How well do first-principles methods describe SrCuN (Pnma)?

Volume: calculated: r2SCAN 17.74 Å³/atom; r²SCAN+rVV10 17.51 Å³/atom | measured: 17.92 Å³/atom (diffraction)